As measured, unstrained Cu (fcc, Fm-3m) has a resistivity of 1.7 μΩ cm (298 K). When Cu (copper) (ε$_{biax}$ = -1.5% in the (001) plane) is calculated with DFT (PBEsol), the phonon-limited resistivity at 300 K is 2 μΩ cm.
When unstrained ScS (Fm-3m) is measured, the resistivity is 20 μΩ cm (300 K). When rock-salt scandium monosulphide in Fm$\bar{3}$m (+3% (111) biaxial strain, out-of-plane dimension fixed) is calculated with DFT (PBEsol) (remark: doubtful), the phonon-limited resistivity at 300 K is 46 μΩ cm.
When NbB2 (P6/mmm) at ambient pressure is measured, the resistivity is 32 μΩ cm (300 K). When AlB2-type niobium diboride (at 4 GPa) is calculated with r2SCAN meta-GGA, the phonon-limited resistivity at 300 K is 9 μΩ cm.
When CaCu5-type LaCu5 in P6/mmm is calculated with r2SCAN meta-GGA, the phonon-limited resistivity at 300 K is 24 μΩ cm.
Experimentally, Zr2Si (I4/mcm) has a resistivity of 49.4 μΩ cm (tetragonal). When Zr$_2$Si (dizirconium silicide) in I4/mcm is calculated with DFT (PBEsol), the phonon-limited resistivity at 300 K is 20 μΩ cm.
In experiments on unstrained Pd (fcc, Fm-3m), the resistivity is 10.5 μΩ cm (295 K). We ran DFT (PBEsol) on Pd (palladium) (shear strain of +2.25% between the [110] and [001] directions) and found that its phonon-limited resistivity at 300 K is 8 μΩ cm.
Experimentally, unstrained HfB2 (hexagonal, P6/mmm) has a resistivity of 8.8 μΩ cm (298 K). We ran DFT (PBEsol) on HfB2 in P6/mmm (on the lattice of TiB2) and found that its phonon-limited resistivity at 300 K is 3 μΩ cm.
Measurements on RuAl (Pm-3m) find a resistivity of 14.3 μΩ cm (polycrystal, 300 K, van der Pauw). We ran r2SCAN meta-GGA on CsCl-type ruthenium monoaluminide and found that its phonon-limited resistivity at 300 K is 7 μΩ cm.
When WTa$_2$N$_3$ in P$\bar{6}$ (using the Ta$_2$NbN$_3$ cell parameters) is calculated with DFT (PBEsol), the phonon-limited resistivity at 300 K is 39 μΩ cm.
We ran DFT (PBEsol) on B2 OsTi and found that its phonon-limited resistivity at 300 K is 4 μΩ cm.
When CdNaSi in P4/nmm is calculated with DFT (PBEsol), the phonon-limited resistivity at 300 K is 17 μΩ cm.
We ran DFT (PBEsol) on BaSi (barium monosilicide) in Cmcm (remark: doubtful) and found that its phonon-limited resistivity at 300 K is 62 μΩ cm.
When InTi$_2$B in P6$_3$/mmc (using the Ti$_2$InC cell parameters) is calculated with DFT (PBEsol), the phonon-limited resistivity at 300 K is 20 μΩ cm.
When unstrained Ga2Pt (Fm-3m) is measured, the resistivity is 19.05 μΩ cm (single crystal, 293 K, four-probe). We ran DFT (PBEsol) on CaF2-type Ga$_2$Pt (+2% (110) biaxial strain, out-of-plane dimension fixed) and found that its phonon-limited resistivity at 300 K is 13 μΩ cm.
When WNbC2 in P-6m2 is calculated with DFT (PBEsol), the phonon-limited resistivity at 300 K is 27 μΩ cm.
In experiments on Pt2Si (I4/mmm), the resistivity is 35.2 μΩ cm (film, 295 K, four-point probe). We ran DFT (PBEsol) on Pt2Si in I4/mmm (-3% biaxial strain in the (001) plane) and found that its phonon-limited resistivity at 300 K is 4 μΩ cm.
When Al$_2$CuTi in P4/mmm is calculated with DFT (PBEsol), the phonon-limited resistivity at 300 K is 19 μΩ cm.
Experimentally, Ga2Au (Fm-3m) at ambient pressure has a resistivity of 13 μΩ cm (295 K, quoted from Jan et al.). We ran r2SCAN meta-GGA on fluorite-type Ga$_2$Au (at 2.5 GPa) and found that its phonon-limited resistivity at 300 K is 10 μΩ cm.
When WTiGe$_2$ in P4mm is calculated with r2SCAN meta-GGA, the phonon-limited resistivity at 300 K is 18 μΩ cm.
When AgLi in P$\bar{6}$m2 is calculated with r2SCAN meta-GGA, the phonon-limited resistivity at 300 K is 6 μΩ cm.
Experimentally, Ag (Fm-3m) has a resistivity of 1.59 μΩ cm (DC). When Ag in Fm-3m is calculated with DFT (PBEsol), the phonon-limited resistivity at 300 K is 2 μΩ cm.
We ran DFT (PBEsol) on alpha-nickel sulphide in P6$_3$/mmc and found that its phonon-limited resistivity at 300 K is 41 μΩ cm.
When MoTaCS in P3m1 is calculated with DFT (PBEsol), the phonon-limited resistivity at 300 K is 31 μΩ cm.
We ran r2SCAN meta-GGA on TaMo3 in P4/mmm and found that its phonon-limited resistivity at 300 K is 5 μΩ cm.